Simulation summary

Lu2ScNbO7 in Cmcm
functional: EV93
hole conductivity effective mass (directional harmonic mean): 3.221 m₀

monoclinic C18H8N4O2 in C2/m, at 6 gigapascals
functional: HSE06+D3
remark: doubtful
hole conductivity effective mass (directional harmonic mean): 1.060 m₀

tetragonal ZrGeO4 in P4/nbm, (001)-plane biaxial strain: +2%, cell clamped out of plane
functional: HSE
remark: doubtful
hole conductivity effective mass (directional harmonic mean): 2.143 m₀

monoclinic Mg2SnO4 in C2/m, ε_[100] = -0.75%, uniaxial
functional: DFT-LDA
remark: doubtful
hole conductivity effective mass (directional harmonic mean): 2.761 m₀

cubic PtN2 in Pa-3, (001) in-plane biaxial strain of -0.8%
functional: r2SCAN+D3(BJ)+SOC
remark: doubtful
hole conductivity effective mass (directional harmonic mean): 0.316 m₀

triclinic C18H16N4O2 in P-1
functional: r2SCAN+D3(BJ)
remark: doubtful
hole conductivity effective mass (directional harmonic mean): 4.368 m₀

tetragonal PbGe2SeTe2 in I4/mmm
functional: r²SCAN
hole conductivity effective mass (directional harmonic mean): 0.066 m₀

K2NiF4-type Ca2GeO4, (100) in-plane biaxial strain of +1.5%
functional: SCAN
hole conductivity effective mass (directional harmonic mean): 1.312 m₀
median energy of optical excitations: 9.604 eV
strain energy per atom: 5.330 meV atom⁻¹
average in-plane stress (tensile positive): 4.942 GPa

orthorhombic Ba3SrSi2O8 in Amm2
functional: GGA-PBEsol
hole conductivity effective mass (directional harmonic mean): 1.637 m₀

tetragonal MgInGaTe4 in I-4
functional: mTASK
hole conductivity effective mass (directional harmonic mean): 0.322 m₀

monoclinic C7H4F2Se in P21/m
functional: r2SCAN+D4
remark: doubtful
hole conductivity effective mass (directional harmonic mean): 7.104 m₀

orthorhombic NaHCl2 in Pnnm, under uniaxial strain of +4.5% in the [010] direction, other dimensions fixed
functional: DFT-LDA
remark: doubtful
hole conductivity effective mass (directional harmonic mean): 1.451 m₀

hcp Ar in P63/mmc
functional: rVV10
remark: doubtful
hole conductivity effective mass (directional harmonic mean): 2.470 m₀

Ruddlesden-Popper Ba2ZrO4, +3% shear deformation between [001] and [100]
functional: r²SCAN
remark: doubtful
hole conductivity effective mass (directional harmonic mean): 1.611 m₀

RbTlCu2H4 in F-43m, on the lattice of RbKCu2H4
functional: GGA-PBEsol
remark: doubtful
hole conductivity effective mass (directional harmonic mean): 0.389 m₀

monoclinic C7H8S in P21
functional: r2SCAN+rVV10
hole conductivity effective mass (directional harmonic mean): 4.997 m₀

monoclinic ordered Sr0.5Ba0.5O2 in C2/m
functional: r²SCAN
hole conductivity effective mass (directional harmonic mean): 2.976 m₀
Hill shear modulus: 43.43 GPa
isotropic Young's modulus in the Voigt–Reuss–Hill (VRH) scheme: 110.5 GPa
νH: 0.272
longitudinal wave velocity of the polycrystalline aggregate: 5.147 km s⁻¹

monoclinic C16H6S6 in C2/c, at 6 gigapascals
functional: DFT-LDA
hole conductivity effective mass (directional harmonic mean): 0.840 m₀

FrCsNaSb in P-3m1
functional: GGA-PBEsol
remark: doubtful
hole conductivity effective mass (directional harmonic mean): 2.300 m₀

monoclinic Pb5CdSn2Te8 in Cm
functional: N12
remark: doubtful
hole conductivity effective mass (directional harmonic mean): 0.218 m₀

chalcopyrite MgGeAs2
functional: DFT-LDA
hole conductivity effective mass (directional harmonic mean): 0.121 m₀

orthorhombic PbMgSe2 in Amm2
functional: r2SCAN+rVV10
hole conductivity effective mass (directional harmonic mean): 0.168 m₀

Kr in Fm-3m
functional: r2SCAN+D3(BJ)
remark: doubtful
hole conductivity effective mass (directional harmonic mean): 2.060 m₀

triclinic SnTeS4 in P-1, (100) in-plane biaxial strain of +1%
functional: r2SCAN+D3(BJ)
hole conductivity effective mass (directional harmonic mean): 0.950 m₀
strain energy per atom: 0.510 meV atom⁻¹
average in-plane stress (tensile positive): 0.397 GPa

cubic ordered Sr0.25Ca0.75Po in Pm-3m
functional: r²SCAN
hole conductivity effective mass (directional harmonic mean): 0.270 m₀
median energy of optical excitations: 4.801 eV

cubic KTaO3 in Pm-3m
functional: LMBJ
remark: doubtful
hole conductivity effective mass (directional harmonic mean): 1.836 m₀

hexagonal LaYO3 in P-6m2
functional: r²SCAN
hole conductivity effective mass (directional harmonic mean): 1.635 m₀

rhombohedral CaTl2Se2O8 in R-3m
functional: GGA-PBEsol
hole conductivity effective mass (directional harmonic mean): 1.791 m₀
C11: 51.26 GPa
C12: 46.13 GPa
C13: 20.81 GPa
C33: 45.52 GPa

triclinic C6H6B2F2O4 in P-1
functional: r2SCAN+D4
remark: doubtful
hole conductivity effective mass (directional harmonic mean): 3.541 m₀

tetragonal Bi2O2Se in I4/mmm
functional: PBEsol+D3(BJ)
hole conductivity effective mass (directional harmonic mean): 0.466 m₀
lab value: hole mass 2.41 m_e (single crystal, longitudinal, ARPES)

trigonal Zn4SnSiO8 in P3m1
functional: BLYP+D3
hole conductivity effective mass (directional harmonic mean): 1.541 m₀

rhombohedral SrGeBr6 in R-3m
functional: r²SCAN
remark: doubtful
hole conductivity effective mass (directional harmonic mean): 2.335 m₀